How well do first-principles methods describe La2Sn5 (Cmmm)?

### Volume
| source | value | notes |
|---|---|---|
| expt. | 27.70 Å³/atom | 293 K, diffraction |
| r2SCAN+rVV10 | 28.01 Å³/atom | calculated |
| r2SCAN | 28.5 Å³/atom | calculated |
| PBE | 28.57 Å³/atom | calculated |